DFT results

## Mg$_2$AsP$_7$ (space group P1), -1% strain applied along the [001] axis
GGA-PBEsol results
average volume per atom: 20 Å³/atom

## wadsleyite (Mg2SiO4) (space group Imma)
GGA-PBEsol results
average volume per atom: 10 Å³/atom
experimental value: volume 9.61 Å³/atom (diffraction)

## Sb$_4$Se$_4$TeS (space group C2/m)
rev-vdW-DF2 results
average volume per atom: 28 Å³/atom

## Co$_2$Pt$_2$Ni$_3$ (space group C2/m), +2.4% strain applied along the [010] axis
EAM (force field) results
average volume per atom: 12 Å³/atom